- monoclinic CoGeZr₂(001) slab in P2₁/m, 13.7 Å slab: HSE06 (remark: doubtful: it includes the strain energy of another functional's geometry) surface energy σ 1.7 J/m2
- orthorhombic Al₃CuNi in Cmcm: r2SCAN density ρ 5.138 g/cm^3, ⟨d_NN⟩ 2.521 Å, lattice parameter along the a axis 3.951 Å, lattice parameter c 3.953 Å, Ni–neighbour distance averaged over the 8 closest atoms 2.526 Å, Cu–neighbour distance averaged over the 8 closest atoms 2.526 Å
- tetragonal PdSbSr in I4₁md: HSE06 near-Fermi-level density of states (DOS, window half-width ≈ 0.4 eV) 0.360 states/eV per atom
- NbCo2 in Fd-3m, Au substituting for Nb, 1 in 8: PBEsol+DMFT largest paramagnetic-state d-shell local moment at long times 0.290 Bohr magnetons, largest unscreened (instantaneous) d-shell local moment 1.751 Bohr magnetons
- GdNi4As2 in P42/mnm: MS1 net spin moment 1.1 μB per atom
- hexagonal Al₃NiTi₂ in P6₃/mmc: SevenNet-0 (machine-learned potential) bulk modulus 142 GPa
- α-Sn in Fd-3m, (311) surface, 5.9 Å film, hydrogen-capped: HSE06 calculated minimum direct energy gap 2.010 eV; vs measured: bulk Sn (Fd-3m): band gap = 0 eV (at an unstated temperature)
- Ga2Te5 in Cmc21, sheet, 2 layers: LDA (remark: doubtful) E_vac − E_VBM 4.8 eV
- orthorhombic NiTi₂(010) slab in Cmcm, 8.6 Å slab: r2SCAN ⟨d_NN⟩ 2.492 Å, film thickness (nucleus to nucleus) 8.180 Å, minimum interatomic distance 2.304 Å
- Ba3Sc2Bi4 in C2/m: r2SCAN lattice parameter along the a axis 15.81 Å, unit-cell parameter b 4.952 Å, lattice parameter c 10.80 Å, density ρ 6.215 g/cm^3, ⟨d_NN⟩ 3.078 Å, interaxial angle β in the conventional cell 122.4 °
- tetragonal AgAuIn(110) slab in I4mm, 6.7 Å slab: LDA (remark: doubtful) near-Fermi-level density of states (DOS, window half-width ≈ 0.2 eV) 0.372 states/eV per atom
- tetragonal GeMoO₄ in I4₁md: PBEsol near-Fermi-level density of states (DOS, window half-width ≈ 0.4 eV) 0.335 states/eV per atom, spin polarization ratio near the Fermi energy 7.55 %, G_Hill 110.6 GPa, polycrystalline Young's modulus (Hill) 285.3 GPa, single-crystal elastic constant C11 436.9 GPa, single-crystal elastic constant C12 37.55 GPa
- orthorhombic GeMoSi₇W₃ in Imm2: vdW-DF3-opt2 near-Fermi-level density of states (DOS, window half-width ≈ 0.4 eV) 0.141 states/eV per atom
- monoclinic NbS₃Se₅W₃ in Cm, neutral V_Se (site 5 of 5), 24-atom supercell, referenced to the pure elements: r2SCAN+D3(BJ) energy of formation 2.8 eV
- laurite (ruthenium disulfide), (110)-oriented surface, 7.9 Å slab: PBEsol surface energy σ 2.1 J/m2
- tetragonal Ir₄NiRh₄ in I4/mmm: PBEsol bulk modulus 330 GPa
- Nb2VW in Fm-3m, (110) surface, 9.0 Å film: HSE06 calculated energy band gap 0.0 eV
- rhombohedral ordered YGa₁.₅Al₁.₅(0001) slab in R3̄m, 9.3 Å slab: HSE06 (remark: doubtful) near-Fermi-level density of states (DOS, window half-width ≈ 0.2 eV) 0.533 states/eV per atom
- hexagonal C₂GaMn₄Zn in P6̄m2: PBEsol near-Fermi-level density of states (DOS, window half-width ≈ 0.2 eV) 0.572 states/eV per atom, spin polarization ratio near the Fermi energy -22.69 %, G_Hill 97.62 GPa, polycrystalline Young's modulus (Hill) 248.1 GPa, single-crystal elastic constant C11 304.9 GPa, single-crystal elastic constant C12 115.9 GPa
- Ag2RhBr6 in P-31m: r2SCAN+D3(BJ) volume per atom 27 A^3/atom
- tetragonal NNbO₂Sr(100) slab in I4cm, 5.5 Å slab: r2SCAN surface energy σ 1.1 J/m2
- Y8SiAs4S3 in R-3m, Sb substituting for As (site 1 of 2), 1 in 8: PBEsol energy of substitution 1.1 eV
- trigonal Bi₂Pb₂S₅ in P3̄m1, freestanding sheet, 2 ML: HSE06 E_vac − E_VBM 6.5 eV
- trigonal As₂Ga₃InN₂(112̄0) slab in P3m1, 7.2 Å slab: PBEsol (remark: doubtful: the cells may differ in a second way, such as a distortion that only some of them made, so their differences needn't come from the stated change) surface energy σ 0.0 J/m2